At the SCAN level, FeMnNi3Pd3 (space group No. 115) (remark: doubtful: it includes the strain energy of another functional's geometry) shows an energy of formation of -0.2 eV per atom.
At the rev-vdW-DF2 level, zirconium tetraiodide (space group No. 215) ((001) plane strained biaxially by +2%) (remark: doubtful) shows a mean electron mass of 1.88 electron masses.
At the LDA level, Mo2W (space group No. 164) (uniaxial strain ε = +1.2% along [0001]) shows a density of states within about 0.2 eV of the Fermi level of 0.541 states/eV per atom and a mean Fermi velocity of 7.803 10⁵ m/s.
According to PBEsol, HfSnO4 (space group Imma) has a computed band gap of 2.2 eV.
Experimentally, MgSb2O6 (P42/mnm) has a formation enthalpy of -1733 kJ/mol (at 298 K, from the Gibbs energy and entropy). According to PBEsol+D3(BJ), MgSb2O6 (space group P-421m) (remark: doubtful: it includes the strain energy of another functional's geometry) has an energy of formation of -1.8 eV per atom.
According to LDA, NaYAsBr (space group R3m) (+2% biaxial strain in the (0001) plane, other dimensions held) has a computed band gap of 2.0 eV.
According to PET-OMat-S (machine-learned potential), MgSSe2Sn2 (space group No. 164) has a volume of 25 Å³ per atom.
As measured, LiCoO2 (R-3m) has a bulk modulus of 149.2 GPa. According to PBEsol, layered lithium cobalt oxide has a bulk modulus of 160 GPa.
According to PBEsol, a free-standing 2D crystal of MoS2Se2Sn has a computed band gap of 0.0 eV.
At the PBEsol level, TiTaRu2 (space group P4/mmm) shows a lattice constant a of 3.068 Å, a lattice constant c of 6.280 Å, a density of 12.11 g/cm³, a mean distance to the nearest neighbour of 2.660 Å, a shortest distance from Ru to its first shell of neighbours of 2.642 Å and a longest distance from Ru to its first shell of neighbours of 3.263 Å.
According to Stillinger-Weber (force field), ordered Cd0.8Zn0.2Se (space group No. 119) (uniaxial strain ε = -0.8% along [001]) has a volume of 27 Å³ per atom.
At the PBEsol level, BaCaO6Ta2 (space group No. 121) shows a density of states within about 0.2 eV of the Fermi level of 0.238 states/eV per atom.
According to PBEsol, GeNiTi (space group No. 216) (with the lattice vectors of TiNiSn) has a computed band gap of 0.6 eV.
Experiment gives Ga2AlN3 (alloy, P63mc) a band gap of 4.09 eV (film, photoluminescence peak). According to PBE0@PBE, Ga2AlN3 (space group Cc) (-3% biaxial strain in the (001) plane) has a computed band gap of 4.5 eV.
According to PBEsol, CaCo2HfO6 (space group R32) has a lattice constant a of 5.268 Å, a lattice constant c of 11.92 Å, a density of 7.522 g/cm³ and a mean distance to the nearest neighbour of 1.932 Å.
According to PBE+rVV10L, AlAs4B3 (space group No. 44) has a density of states within about 0.2 eV of the Fermi level of 0.032 states/eV per atom.
According to LDA, BKLi2N2 (space group No. 139) ((110) plane strained biaxially by +1%) has a static permittivity of 12.
According to PBE+D3(BJ), AgLa4LiO8 (space group No. 65) (remark: doubtful: it includes the strain energy of another functional's geometry) has an energy of formation of -2.7 eV per atom.
According to PET-OMat-S (machine-learned potential), PtNiGe (space group Pm) (+0.8% biaxial strain in the (010) plane) has an energy relative to the unstrained cell of 0.605 meV/atom and a mean in-plane stress, positive in tension of 0.714 GPa.
According to PBEsol, AlCu2GaO4 (space group No. 164) ((0001) plane strained biaxially by +2%) has a strain normal to the (0001) plane of -0.759 %.
At the PBEsol level, GaN3Sc2 (space group No. 164) (uniaxial strain ε = -2.4% along [11-20]) (remark: without LO-TO splitting) shows a top optical phonon of 661 cm⁻¹.
At the PBE level, ordered Ta0.5Nb0.5P (space group No. 7) ((001) plane strained biaxially by -1.5%) shows a computed band gap of 0.0 eV.
According to PBE, OSr2Te (space group No. 166) has a hole mass (harmonic mean over directions) of 0.391 m_e.
At the PET-OMat-S (machine-learned potential) level, AgAl4Cu (space group No. 123) (under 2.5 GPa) shows a volume of 17 Å³ per atom.
According to TPSS, BaO2PTa (space group No. 123) has an energy of formation of -2.0 eV per atom.
At the PBE level, GeO4Ti (space group No. 65) ((001) plane strained biaxially by +0.8%) shows a lattice constant a of 6.530 Å, a lattice constant b of 6.557 Å, a lattice constant c of 2.907 Å, a density of 4.923 g/cm³, a mean distance to the nearest neighbour of 1.929 Å and a shortest distance from Ti to its first shell of neighbours of 1.944 Å.
At the MACE-MPA-0 (machine-learned potential) level, AlAsGaN (space group No. 156) (uniaxial strain ε = +2.4% along [11-20]) shows an energy relative to the unstrained cell of 2.914 meV/atom and a uniaxial stress, positive in tension of 2.429 GPa.
At the HSE06@PBE level, GeN4Si2 (space group No. 11) shows a computed smallest direct gap of 5.383 eV.
At the PBE level, ordered In0.75Ga0.25P (space group No. 215) shows a Poisson's ratio (Hill average) of 0.267, a Vickers hardness (empirical estimate) of 5.261 GPa, a longitudinal speed of sound in a polycrystal of 4.946 km/s, a transverse speed of sound in a polycrystal of 2.790 km/s and an elastic Debye temperature of 316.2 K.
According to HSE06@PBE, NaLiMg2F6 (space group Amm2) (-2% biaxial strain in the (100) plane) has a computed smallest direct gap of 9.693 eV.
According to PBEsol, KLaO6Ru2 (space group No. 38) ((001) plane strained biaxially by +1.5%) has a longest distance from O to its first shell of neighbours of 2.068 Å and a strain normal to the (001) plane of -1.524 %.
At the PBE+D3(BJ) level, In2Se2HI (space group Pmm2) (on the lattice of Y2Se2HI) shows a density of states within about 0.2 eV of the Fermi level of 0.536 states/eV per atom.